First-principles data

formula & space group & case & functional & volume per atom [Å³/atom] & experiment \\
\hline
rhombohedral KRhSSe & R3m, no. 160 & - & N12 & 21.1 & - \\
orthorhombic CuGaSeTe & I2_12_12_1, no. 24 & - & PBE0+SOC & 24.8 & - \\
rhombohedral ScAlSb2S6 & R3m, no. 160 & - & HSE06+D3(BJ) & 20.9 & - \\
trigonal PbRuTeO6 & P312, no. 149 & pressurized to 10 GPa & hybrid DFT (HSE06) & 13.1 & - \\
trigonal SrTa2O6 (strontium metatantalate) & P-31m, no. 162 & - & PET-OMAD-S (machine-learned potential) & 14.3 & SrTa2O6 (Pnma): volume 13.12 Å³/atom (diffraction) \\
scheelite lanthanum niobate & - & +1.6% (001) biaxial strain & MACE-MPA-0 (machine-learned potential) & 14.8 & unstrained LaNbO4 (C2/c): volume 13.95 Å³/atom (diffraction) \\
LiCdP & P63mc & - & DFT-PBEsol & 18.1 & - \\
Ti2PtPdIn2 & P-6m2 & - & DFT-PBEsol & 16.9 & - \\